Formula & Symmetry & System & expt. & Theory & Remark & Calculated energy gap [eV] \\
\hline
HfNi2Ru4Zn & Amm2 & -2.25% biaxial strain in the (001) plane & - & GGA-PBEsol & - & 0.00 \\
beta-V2O5 & - & - & V2O5 (layered bulk V2O5, Pmmn): optical gap = 2.35 eV (optical measurement from earlier literature) & HSE06+D3(BJ) & - & 2.84 \\
monoclinic C2N4O4Te3 & C2/c & +2% [100] uniaxial strain & - & HSE06+D3 & - & 1.29 \\
orthorhombic CrNi3 & Pmmn & - & - & TM & - & 0.00 \\
hexagonal Ni3P & P6322 & - & Ni3P (I-4): band gap = 0 eV (a metal, no gap) & r²SCAN & - & 0.00 \\
trigonal Ce2GeBr2 & P-3m1 & - & - & HSE06+D3(BJ) & doubtful & 0.49 \\
Zn7S2Se2Te3 & R3m & - & - & HSE & - & 1.32 \\
tetragonal As2O3 & P-421c & - & As2O3 (phase not stated): band gap = 4.0 eV (approximate value) & HSE & - & 4.25 \\